When KInBr3 (R-3) is calculated with DD-PBE0, the calculated smallest direct gap is 3.147 eV.
When Mg3Cd2Zn3O8 (#8) (at 3 GPa) is calculated with HSE06@PBE, the calculated smallest direct gap is 2.070 eV.
When Ba5BiAsO2 (#8) (on the lattice of Ba5BiSbO2) is calculated with HSE, the calculated smallest direct gap is 1.656 eV.
We ran MN15 on rhombohedral KNbO3 (#160) and found that its calculated smallest direct gap is 6.390 eV.
When CdMgSe2 (#36) is calculated with HSE12s, the calculated smallest direct gap is 1.609 eV.
When Bi2S3 (#159) (-1.6% biaxial strain in the (0001) plane) is calculated with MGGAC, the calculated smallest direct gap is 1.666 eV. When Bi2S3 (Pnma) is measured, the smallest direct gap is 1.7 eV (electrodeposited film).
We ran r²SCAN on monoclinic Nb12WO33 (+1% biaxial strain in the (100) plane, other dimensions held) and found that its calculated smallest direct gap is 2.598 eV.
We ran PBEsol+D3(BJ) on TlGaSSe (#186) and found that its calculated smallest direct gap is 0.227 eV.
When hexagonal InGaO3 (P63/mmc) is calculated with GW (G₀W₀@r2SCAN), the calculated smallest direct gap is 3.596 eV. When InGaO3 (β-Ga2O3 type, C2/m) is measured, the band gap is 3.3 eV (approximate).
We ran vdW-DF3-opt1 on C4H6N2Te2Ge (#59) (at 1 GPa) and found that its calculated smallest direct gap is 2.243 eV.
When beta-Li3TaO4 (C2/c) (+2% uniaxial strain along [001]) is calculated with HSE, the calculated smallest direct gap is 6.295 eV, the E(ε) − E(0) is 1.569 meV atom⁻¹ and the applied uniaxial stress (σ > 0 for tension) is 2.706 GPa. In experiments on unstrained Li3TaO4 (C2/c), the smallest direct gap is 4.85 eV (diffuse reflectance).
When Si2H7NS (#9) is calculated with B1WC, the calculated smallest direct gap is 4.049 eV.
When BeCdSi2As4 (#82) is calculated with HSE12s, the calculated smallest direct gap is 1.836 eV and the hole effective mass (harmonic mean over directions) is 0.234 mₑ.
We ran HSE on Pb3CdTe4 (#166) and found that its calculated smallest direct gap is 1.222 eV.
When low cristobalite (SiO2) is calculated with DD-RSH-CAM, the calculated smallest direct gap is 10.84 eV. As measured, SiO2 (P42/mnm) has an optical gap of 8.75 eV (single crystal, 290 K, optical absorption threshold).
When GaAl3P4 (#38) is calculated with HSE, the calculated smallest direct gap is 2.306 eV and the hole effective mass (harmonic mean over directions) is 0.310 mₑ.
When C6FI2N3O6 (#5) (+1% uniaxial strain along [001]) is calculated with HSE06+D3, the calculated smallest direct gap is 3.231 eV, the E(ε) − E(0) is 0.036 meV atom⁻¹ and the applied uniaxial stress (σ > 0 for tension) is 0.061 GPa.
When In2Ga2Al2AsN5 (#5) is calculated with r²SCAN, the calculated smallest direct gap is 0.284 eV.
When GaBP2 (P3m1) is calculated with HSE, the calculated smallest direct gap is 1.237 eV.
When Mg3Hg4Se2Te5 (#160) is calculated with HSE, the calculated smallest direct gap is 0.570 eV.
We ran r²SCAN on CdHfN2 (P3m1) (on the lattice of ZnHfN2) and found that its calculated smallest direct gap is 2.213 eV.
We ran WC on Ba2ScBiO6 (#148) (on the lattice of Pb2ScBiO6) and found that its calculated smallest direct gap is 2.360 eV.
When MgCd2Zn3S6 (#156) (+1% biaxial strain in the (11-20) plane) is calculated with SCAN0, the calculated smallest direct gap is 3.368 eV.
We ran rev-vdW-DF2 on Y2S2Se (R-3m) (on the lattice of Bi2S2Se) and found that its calculated smallest direct gap is 2.732 eV.